Crystal & Symmetry & Case & Functional & Remark & Result & experiment \\
\hline
stishovite (SiO2) & P42/mnm & - & r2SCAN meta-GGA & - & second-order elastic constant C$_{33}$ 768.1 GPa; second-order elastic constant C$_{44}$ 258.9 GPa; VRH Poisson's ratio 0.206; longitudinal wave speed c$_{L}$ in a polycrystal 12.02 km/s; transverse wave speed c$_{T}$ in a polycrystalline solid 7.313 km/s; Debye temperature derived from elastic moduli 1213 K & C33 = 762 GPa (single crystal, Brillouin scattering), C44 = 252 GPa (stishovite (rutile structure), 298 K), Poisson's ratio = 0.204 (ultrasonic sound velocities), longitudinal speed of sound = 11.7 km/s (stishovite, 298 K, isotropic average from elastic moduli), transverse speed of sound = 7.12 km/s (stishovite, polycrystal, 298 K, ultrasonic interferometry), Debye temperature = 1217 K (stishovite, 298 K, from elastic constants, from room-temperature elastic moduli) \\
CsK2YNb2O8 & P-3m1 & - & SevenNet-l3i5 (machine-learned potential) & - & second-order elastic constant C$_{44}$ 20.23 GPa; max. Γ phonon freq. (computed cell) 862.3 1/cm; VRH Poisson's ratio 0.235; longitudinal wave speed c$_{L}$ in a polycrystal 4.336 km/s; transverse wave speed c$_{T}$ in a polycrystalline solid 2.551 km/s; Debye temperature derived from elastic moduli 313.1 K & - \\
MnP-type ZrTe & - & - & DFT-LDA & - & ΔE$_{f}$ -0.97 eV per atom & - \\
Ba$_{3}$Fe$_{2}$PbO$_{9}$ & P-3m1, No. 164 & - & MN12-SX & not the ground state & largest local spin magnetic moment μ$_{spin}$ 3.712 μB & - \\
Mg$_{2}$Cd$_{4}$S$_{5}$Se & Pmm2, No. 25 & - & r2SCAN meta-GGA & - & V/N 20.0 Å³ per atom & - \\
beta1-Cu$_{3}$Al & - & biaxially strained by -1% in the (111) plane & EAM (force field) & - & frequency of the lowest Γ-point optical mode (negative values denote imaginary frequencies) 159.7 1/cm & - \\
KTaF$_{6}$ & Fm-3m, No. 225 & - & HSE06 hybrid DFT & - & V/N 23.9 Å³ per atom & - \\
ordered Mg$_{0.5}$Cd$_{0.5}$Te & P-4m2, No. 115 & - & PET-MAD-S 1.6 (machine-learned potential) & - & V/N 34.4 Å³ per atom & - \\